DFT results

We ran HSE06@PBE on CdPbSSe in P3m1 (using the PbZnSSe cell parameters) and found that its calculated E_g (direct) is 0.809 eV.
In experiments on unstrained PbTe (Fm-3m), the volume is 33.73 Å³/atom (diffraction). When rock-salt lead(II) telluride in Fm-3m (under uniaxial strain of -1% in the [001] direction) is calculated with GFN1-xTB (tight binding), the average volume per atom is 30 Å^3/atom.
We ran DFT-PBEsol on ordered Sc0.75Al0.25N in Cmmm (remark: doubtful: the gap is so narrow that the bands may be crossed or inverted) and found that its calculated E_g (direct) is 0.144 eV.
When MgAu3 in Pm-3m is calculated with WC, the density of states within about 0.2 eV of the Fermi energy is 0.319 states/eV per atom and the mean Fermi velocity ⟨v_F⟩ is 10.48 10⁵ m/s.
We ran HSE06@PBE on Rh2CaO4 in Fd-3m (under uniaxial strain of +3% in the [111] direction) and found that its calculated energy gap is 2.8 eV.
When Ru4GdB4 in P42/n is calculated with PBE+U, the net magnetization is 0.8 μB per atom.
We ran DFT-PBE on WTi4C5 in R-3m (+0.8% (0001) biaxial strain) and found that its average volume per atom is 10 Å^3/atom.
In the lab, GaN (P63mc) shows a bulk modulus of 210 GPa (isotropic average of measured elastic constants). When zinc-blende gallium(III) nitride is calculated with Stillinger-Weber (force field), the incompressibility is 206 GPa.
We ran DFT-r2SCAN on ordered Ba0.5Sr0.5TiO3 in Fm-3m (+0.5% (001) biaxial strain) and found that its mass density is 5.545 g cm⁻³, its ⟨d_NN⟩ is 2.144 Å, its smallest first-neighbour distance of barium is 2.801 Å, its distance from barium to the furthest atom in its first coordination sphere is 2.812 Å and its relative change in the (001) interplanar spacing is -0.329 %.
When Ni6BSi2 in P-62m (-0.8% (10-10) biaxial strain) is calculated with DFT-PBE, the density of states within about 0.2 eV of the Fermi energy is 0.457 states/eV per atom, the strain-induced change in total energy is 1.183 meV/atom and the mean in-plane stress σ_∥ (positive = tensile) is -2.268 GPa.
We ran DFT-r2SCAN on W3Mo in Cmmm and found that its density of states within about 0.2 eV of the Fermi energy is 0.437 states/eV per atom and its mean Fermi velocity ⟨v_F⟩ is 7.853 10⁵ m/s.
We ran rev-vdW-DF2 on MoNbSe4 in Cm and found that its density of states within about 0.2 eV of the Fermi energy is 0.620 states/eV per atom.